Simulation summary

We ran PBE on Ge4 Li9 Mg3 [Pmm2] and found that its density ρ is 2.43 g cm⁻³, its cohesive energy of the solid is 2.44 eV per atom and its N(EF) is 0.23 per eV per atom.

We ran HSE06 on Cr1 O3 Ti1 [R3c] and found that its Eg^HSE06 is 1.61 eV.

When Fe1 Ge2 Te3 [Cm] is calculated with r2SCAN, the calculated minimum vertical gap between the valence and conduction bands is 0.31 eV.

We ran PBE on Al4 Eu1 Gd3 [I4/mmm] and found that its mean atomic volume is 25 Å3/atom.

We ran PBE on Ba1 Bi1 Hg1 K1 [F4̄3m] and found that its mean atomic volume is 38 Å3/atom.

We ran r2SCAN on shandite Rh3Sn2S2 [R-3m] and found that its ΔEf is -0.6 eV per atom.

When Rh1 Sn4 [Pmma] is calculated with r2SCAN, the density ρ is 7.88 g cm⁻³, the energy relative to the most stable decomposition products is 73 meV per atom, the cohesive energy of the solid is 3.87 eV per atom and the N(EF) is 0.50 per eV per atom.

When LTO La₂NiO₄ is calculated with PBE+U, the ΔEf is -2.9 eV per atom.

When Ge1 Sb1 Te1 [P3m1] is calculated with r²SCAN+D4, the calculated Eg is 0.2 eV.

When B2 CuZn is calculated with r2SCAN, the magnetic moment is 0.0 μB per atom.

When Ga6 Np1 [I4/mcm] is calculated with r2SCAN, the magnetic moment is 0.0 μB per atom.

When Fe4O5Cl2 [Immm] is calculated with r²SCAN+U+rVV10, the density ρ is 3.71 g cm⁻³.

When Mg(IO₃)₂ (magnesium iodate) [P2₁] is calculated with PBE, the calculated minimum vertical gap between the valence and conduction bands is 3.54 eV.

When HgCl₂ (mercury dichloride) [Pnma] is calculated with r²SCAN+D4, the density ρ is 5.53 g cm⁻³ and the energy relative to the most stable decomposition products is -97 meV per atom. Experimentally, HgCl2 (Pnma) has a density of 5.42 g/cm³.

We ran r2SCAN on A15 Nb3Ga [Pm-3n] and found that its mean atomic volume is 17 Å3/atom. In the lab, it shows a volume of 17.21 Å³/atom (diffraction).

We ran r2SCAN on Fe4 N5 Zr1 [I4̄m2] and found that its magnetic moment is 0.0 μB per atom.

When NaBaVO₄ (sodium barium orthovanadate) [P3m1] is calculated with r²SCAN+rVV10, the calculated Eg is 4.1 eV.

We ran r²SCAN+rVV10 on Pt1 S2 Tl2 [P31m] and found that its magnetic moment is 0.0 μB per atom.

When C5 Cl8 N4 [I4̄] is calculated with r²SCAN+D4, the calculated Eg is 5.1 eV.

When Na1 O4 Pd2 [Pm] is calculated with PBEsol, the density ρ is 5.39 g cm⁻³.

We ran r2SCAN on CuCdSi3As5 [P1] and found that its ΔEf is -0.1 eV per atom.

We ran r2SCAN on Cu2 O8 Pd5 [Immm] and found that its density ρ is 6.47 g cm⁻³, its energy relative to the most stable decomposition products is 48 meV per atom, its cohesive energy of the solid is 3.98 eV per atom and its N(EF) is 0.48 per eV per atom.

When TlZn2InF6 [Fm-3m] is calculated with PBE0, the ΔEf is -2.2 eV per atom.

We ran r²SCAN+U on NaNiF4 [I4/mcm] and found that its ΔEf is -2.2 eV per atom.

We ran the free ion's multiplets on Bi3 Mg1 Sm5 [P6₃/mcm] and found that its theoretical free-ion effective moment per f ion at room temperature is 1.6 μ_B.

We ran HSEsol on Li4 Se5 Sn3 [R3̄m] and found that its ΔEf is -0.9 eV per atom.

When Cl1 Pd2 S3 [C2/m] is calculated with r²SCAN+rVV10, the mean atomic volume is 20 Å3/atom.

We ran a learned potential, on a structure that the potential relaxed and DFT didn't on Cl2 Fe3 O4 Sr2 [I4/mmm] and found that its volume after relaxation with a machine-learning interatomic potential instead of DFT is 17.99 Å3/atom, its MLIP formation energy (MLIP-relaxed structure, no DFT relaxation) is -2.106 eV per atom and its MLIP energy above competing phases (MLIP-relaxed structure, no DFT relaxation) is 116 meV per atom.

When Ca1 Mn2 Na1 O5 [Pmc2₁] is calculated with r2SCAN, the density ρ is 4.16 g cm⁻³ and the cohesive energy of the solid is 4.90 eV per atom.

We ran PBE on Au5 Mg4 Sn4 [P4̄3m] and found that its bulk modulus B is 67 GPa.

We ran r²SCAN+U on Hg₂WO₄ (mercurous tungstate) [C2/c] and found that its calculated Eg is 2.2 eV.

We ran r2SCAN on UIn3 [Pm-3m] (no spin) and found that its mean atomic volume is 24 Å3/atom. In the lab, UIn3 (Pm-3m) shows a volume of 24.35 Å³/atom (diffraction).